Calculated properties

Q: What does HSE06@PBE give for Cs₂ClBr (space group P4/mmm, tetragonal)?
A: The calculated band gap is 5.5 eV.

Q: What does DFT-r2SCAN give for K₂MgCoF₆ (space group P4/mmm, tetragonal)?
A: The maximum site-projected spin moment is 2.720 Bohr magnetons.

Task: estimate the DFT-r2SCAN result for LiCaGa (space group P6̄m2, hexagonal) (-2.4% biaxial strain in the (0001) plane, other dimensions held).
Answer: calculated band gap 0.0 eV

Q: What does DFT-PBEsol give for wurtzite GaBi (space group P63mc)?
A: The volume per atom is 32 Å^3/atom.

Q: What does PBE+SOC give for NbPtSi₂ (space group Pmmm, orthorhombic)?
A: The near-Fermi-level density of states (DOS, window half-width ≈ 0.2 eV) is 0.579 states/eV per atom and the avg. Fermi velocity v_F is 4.724 10⁵ m/s.

Task: estimate the DFT-PBEsol result for Cd₅HgSe₆ (space group P3m1, trigonal).
Answer: lowest zone-center optical phonon frequency (negative if imaginary) 18.19 cm-1

Q: What does r²SCAN+rVV10 give for HfGeTi₂O₈ (space group Pmm2, orthorhombic) (-2% biaxial strain in the (001) plane) (remark: doubtful)?
A: The c-axis length is 11.87 angstrom.

Q: What does rSCAN give for GeZrO₄ (space group R3̄m, rhombohedral)?
A: The m_e* is 0.62 m₀.

Task: estimate the PET-OMat-S (machine-learned potential) result for Cd₃Hg₃Zn₂Se₈ (space group Cmm2, orthorhombic) (+0.8% biaxial strain in the (001) plane).
Answer: strain energy 0.514 meV per atom and average of the two in-plane principal stresses (tension taken as positive) 0.366 GPa

Q: What does PET-MAD-S 1.6 (machine-learned potential) give for HfZrTi2O8 (space group Cmm2) (+1% uniaxial strain along [100], other dimensions held)?
A: The lowest zone-center optical phonon frequency (negative if imaginary) is -72.85 cm-1.

Q: What does DFT-PBEsol give for scheelite-type KO₄I?
A: The lowest zone-center optical phonon frequency (negative if imaginary) is 64.33 cm-1.

Task: estimate the DFT-PBEsol result for Nb2AsP (space group Pc).
Answer: unit-cell parameter a 4.783 angstrom, b-axis lattice constant 9.555 angstrom, c-axis length 6.203 angstrom, calculated density 7.414 g/cm³, mean nearest-neighbour (NN) spacing 2.527 angstrom and β (conventional cell) 112.8 deg

Q: What does optB88-vdW give for Mo₄S₃Te₅ (space group Cm, monoclinic) (-1.2% uniaxial strain along [010])?
A: The m_e* is 0.67 m₀.

Q: What does DFT-PBE give for Zn₂SSe (space group P4̄m2, tetragonal)?
A: The directional harmonic mean hole mass ⟨1/m_h*⟩⁻¹ is 0.287 m₀.

Q: What does vdW-DF-cx give for Pb₂GaVO₆ (space group P4/mmm, tetragonal) (remark: doubtful: it includes the strain energy of another functional's geometry)?
A: The formation energy from the elements is -1.9 eV atom⁻¹.

Q: What does MACE-MPA-0+D3(BJ) (machine-learned potential) give for HfZr3S8 (space group C2/c)?
A: The lowest zone-center optical phonon frequency (negative if imaginary) is 47.63 cm-1.

Q: What does HSE06@PBE give for SiC (space group P6₃/mmc, hexagonal)?
A: The calculated E_g^dir is 2.523 eV.
Experimentally, SiC (3C, F-43m) has a smallest direct gap of 6.0 eV (298 K).

Task: estimate the DFT-HSE06 result for Nd2CuO4 (space group I4/mmm) (+0.75% biaxial strain in the (001) plane).
Answer: maximum site-projected spin moment 2.802 Bohr magnetons
Experimentally, unstrained Nd2CuO4 (I4/mmm) has an ordered moment of 1.3 μB (for Nd, 0.4 K, neutron diffraction).

Q: What does WC give for Fe₃Co₃Zn₂C₂ (space group P4mm, tetragonal)?
A: The net magnetic moment μ is 0.5 Bohr magnetons per atom.

Q: What does DFT (LDA) give for TaTi₂C₂Si (space group P6̄m2, hexagonal)?
A: The near-Fermi-level density of states (DOS, window half-width ≈ 0.4 eV) is 0.356 states/eV per atom.

Q: What does rVV10 give for WMoTeSe₃ (space group P1, triclinic) (+1% uniaxial strain along [001]) (remark: doubtful: it relaxed to a cell whose proportions differ from the given one's by over 8%)?
A: The volume per atom is 23 Å^3/atom.

Q: What does DFT-PBEsol give for GeSiO₄ (space group Cmmm, orthorhombic) (-1% biaxial strain in the (001) plane) (remark: without LO-TO splitting)?
A: The highest optical phonon frequency at Γ is 892 cm-1.

Task: estimate the rev-vdW-DF2 result for CdTeMoO₆ (space group P4̄2₁m, tetragonal).
Answer: volume per atom 14 Å^3/atom
Measurements on it find a volume of 14.05 Å³/atom (diffraction).

Q: What does DFT (LDA) give for W₃AlC₂ (space group P6₃/mmc, hexagonal) (+0.75% biaxial strain in the (0001) plane)?
A: The volume per atom is 12 Å^3/atom.

Task: estimate the PET-OMat-S (machine-learned potential) result for Pd₂TeSe₃ (space group P2₁, monoclinic) (+0.5% uniaxial strain along [001]).
Answer: volume per atom 22 Å^3/atom

Task: estimate the DFT-PBE result for HgInGaTe₄ (space group I4̄, tetragonal) (+2.25% biaxial strain in the (001) plane).
Answer: volume per atom 37 Å^3/atom

Task: estimate the DFT-PBE result for WMo₃O₈ (space group P6̄m2, hexagonal).
Answer: directional harmonic mean hole mass ⟨1/m_h*⟩⁻¹ 0.562 m₀

Task: estimate the DFT-PBE result for InSb (space group Immm, orthorhombic) (-1.5% biaxial strain in the (100) plane).
Answer: volume per atom 28 Å^3/atom
Experiment gives unstrained InSb (F-43m) a volume of 33.98 Å³/atom (diffraction).

Task: estimate the DFT (LDA) result for Fe₆AgSn₄ (space group R3̄m, rhombohedral).
Answer: net magnetic moment μ 1.1 Bohr magnetons per atom

Task: estimate the DFT-PBE result for CdAl₂HfO₆ (space group P3̄m1, trigonal).
Answer: volume per atom 12 Å^3/atom

Task: estimate the WC result for Sc₅Al₂N₇ (space group C2/m, monoclinic).
Answer: calculated band gap 0.3 eV

Q: What does DFT-PBE give for FeNiB2 (space group Pmn21) (+1.5% uniaxial strain along [100])?
A: The longest Ni bond length in the first coordination shell is 2.206 angstrom and the average transverse strain is -0.555 %.